Calculations on arsenic trioxide (As2O3) (P31c) (at 2.5 GPa) with r2SCAN yield a lowest optical phonon at the zone centre (negative if imaginary) of 64.47 cm⁻¹, a mean electronic relative permittivity of 4.463, a long-wavelength refractive index (mean over directions) of 2.112 and a birefringence (extraordinary less ordinary index) of 0.260. Experiment gives As2O3 (claudetite) at ambient pressure a refractive index of 1.92 (at 589 nm, anisotropic crystal). Experiment gives As2O3 (claudetite, P21/c) at ambient pressure a size of the birefringence of 0.14 (greatest minus least index).
With vdW-DF3-opt2, we obtain for Be8Se7O (P3m1) an energy of mixing from BeO and BeSe in the P63mc structure of 129.8 meV/atom.
Calculations on barium dititanate (BaTi2O5) (C2) with r2SCAN (remark: without LO-TO splitting) yield a highest zone-center phonon of 886 cm⁻¹. When BaTi2O5 (C2) is measured, the highest zone-centre phonon is 881.5 cm⁻¹ (confocal Raman).
Calculations on Cd2Zn2SSe3 (Amm2) with PET-MAD-S 1.6 (machine-learned potential) yield a lowest optical phonon at the zone centre (negative if imaginary) of 39.72 cm⁻¹.
Calculations on CaZnGa (P63/mmc) with r2SCAN yield a volume of 21.3 Å³ per atom.
With HSE06, we obtain for WSi (P4/nmm) (remark: without LO-TO splitting) a highest zone-center phonon of 400 cm⁻¹.
Calculations on BaTa2S6 (P-31m) with BLYP yield a lowest optical phonon at the zone centre (negative if imaginary) of -72.01 cm⁻¹.
With vdW-DF3-opt1, we obtain for Ba2Sr2ZnAu (P-4m2) a formation energy of -0.27 eV per atom.
Calculations on NiCuAl2 (R3m) with HSE06 yield a calculated band gap of 0.00 eV.
With HSE06, we obtain for Mg2Ga3AlO8 (R3m) (-0.75% biaxial strain in the (0001) plane) a calculated band gap of 5.06 eV.
With HISS, we obtain for CoNi8 (I4/mmm) a volume of 11.5 Å³ per atom.
Calculations on Sr2BeN2 (I4/mmm) with AFQMC yield a cohesive energy of 4.242 eV/atom.